Calculated properties

crystal, space group, case, expt., theory, remark, result
silicon disulfide, Pa3̄, -, SiS2 (I-42d): volume 21.34 Å³/atom (diffraction), PBEsol, -, volume 15.4 Å3/atom
PbGe₅ (110) surface, C2/m, 8.0 Å film, -, r2SCAN+D3(BJ), -, work function φ 4.46 eV
4H-tin disulfide, -, "2D form, 1 layer", "SnS2 (P-3m1): electron affinity 4.16 eV (single crystal, 300 K, slight surface contamination, possible band bending, XPS and IPES)", r2SCAN+D3(BJ), -, conduction band minimum below the vacuum level 5.12 eV
LaGaSc2O6, R3, "neutral H interstitial, 40-atom cell", -, r2SCAN, -, net spin magnetic moment per cell 1 μ_B; maximum site-projected spin moment 0.144 μ_B
tantalum, -, "(001) surface slab, about 13 Å thick, with Ag for the outermost Ta", -, PBEsol, -, work function φ 4.45 eV
Fe₂PdCo₃Ni₃, P31m, -, -, LAK, doubtful: it includes the strain energy of another functional's geometry, ΔE_f 0.09 eV per atom
Al₈C₃N₄, R3̄m, "Al_C⁰ (6-fold site), 45-atom cell, from the pure elements", -, PBE, doubtful: it includes the strain energy of another functional's geometry, formation enthalpy 5.67 eV
ordered NaBiS₁.₅Te₀.₅ (010) surface, Cm, 4.2 Å film, -, PET-MAD-S 1.6 (machine-learned potential), -, E_surf 0.26 J m-2
Pb₃SnSeTe₃, P4/mmm, "Bi_Se, 1 in 4", -, PET-OMAD-S (machine-learned potential), -, substitutional energy 1.34 eV
willemite-II silicon nitride, -, -, -, r2SCAN, -, a 6.441 angstrom
α-germanium selenide, -, "2D form, 3 layers", -, rev-vdW-DF2, doubtful, cleavage energy 0.46 J m-2
Al₃NPAs, Imm2, -, -, MACE-MPA-0 (machine-learned potential), doubtful: it relaxed to a cell whose proportions differ from the given one's by over 8%, volume 17.3 Å3/atom
ordered K₀.₅Li₀.₅TaO₃, R3, "Oᵢ⁰, 30-atom cell", -, HSE06@PBE, -, computed largest spacing between adjacent energy levels near the Fermi level 4.301 eV; computed electronic gap between occupied and empty levels 4.301 eV
Sn2S3Se, P3m1, "Sb substituting for Se, 1 in 4", -, r2SCAN+D3(BJ), -, a 3.692 angstrom; c 12.28 angstrom; average nearest-neighbor distance at the 3-coordinate dopant site 2.904 angstrom; volume change per atom 1.381 %
InAl₂P₃ (112̄0) surface, P3m1, 4.0 Å film, -, PET-OMat-S (machine-learned potential), -, E_surf 0.59 J m-2
CaPb₃I₈, P3̄m1, -, -, PBE+D3(BJ), doubtful, orientationally averaged effective hole mass (harmonic average) 0.864 m_0
PbGe₇, Pmm2, "As_Ge (site 4 of 5), 1 in 28", -, PET-MAD-S 1.6 (machine-learned potential), -, substitutional energy 0.04 eV
VMoH (010) surface, Cm, 7.9 Å film, -, PBE, -, D(E) averaged from about 0.2 eV below to about 0.2 eV above E_F 0.632 states/eV per atom
AlNbO4, Pbcn, "(010) surface, 11.3 Å film", -, r2SCAN+D3(BJ), -, ionisation energy 7.10 eV
CsTaTe3, P63/mmc, "(10-10) surface, 20.7 Å film", -, WC, -, D(E) averaged from about 0.2 eV below to about 0.2 eV above E_F 0.410 states/eV per atom
vacancy-ordered double perovskite Rb₂WCl₆ (111) surface, Fm3̄m, 5.7 Å film, -, PBE, -, work function φ 3.94 eV
HfTaPtSe₆, Cm, -, -, LDA, doubtful, D(E) averaged from about 0.2 eV below to about 0.2 eV above E_F 0.426 states/eV per atom
LaEuP₂O₈, I4̄m2, -, -, PET-OMat-S (machine-learned potential), -, elastic stiffness constant C44 44.27 GPa; highest Γ-point phonon frequency of the simulation cell 977.6 cm-1; Hill-averaged Poisson ratio 0.326; longitudinal sound velocity v_l (polycrystalline) 5.712 km s⁻¹; polycrystalline shear wave velocity 2.901 km s⁻¹; Debye temperature Θ_D from the average sound velocity 404.4 K
lanthanum copper oxyselenide (100) surface, P4/nmm, 8.0 Å film, -, PBEsol, -, conduction band minimum below the vacuum level 2.26 eV
In₆Se₅S, Cm, "2D form, 2 layers", -, PBE+D3(BJ), -, cleavage energy 0.32 J m-2
CrGeTe₂ (001) surface, Pnnm, 4.1 Å film, -, PBE, -, work function φ 4.27 eV
C40 niobium disilicide, -, "Ta_Nb, 16.7% Ta", -, PBE, -, D(E) averaged from about 0.4 eV below to about 0.4 eV above E_F 0.320 states/eV per atom
beta-zirconium monosilicide (010) surface, Cmcm, 14.8 Å film, -, PBEsol, -, E_surf 2.25 J m-2
rutile-type zinc fluoride, -, -, volume 11.55 Å³/atom (diffraction), SevenNet-l3i5+D3(BJ) (machine-learned potential), -, volume 12.0 Å3/atom
Ga₃Al₃As₂Sb₄, P1, "Si_Sb (site 2 of 4), 1 in 8", -, r2SCAN, -, substitutional energy 0.98 eV
tantalum ditelluride, P6₃/mmc, "Se_Te, 1 in 16", -, r2SCAN+rVV10, "doubtful: the cells may differ in a second way, such as a distortion that only some of them made, so their differences needn't come from the stated change", D(E) averaged from about 0.4 eV below to about 0.4 eV above E_F 0.552 states/eV per atom
Cs3RbBr2I2, R-3m, -, -, PET-MAD-S 1.6 (machine-learned potential), -, volume 51.4 Å3/atom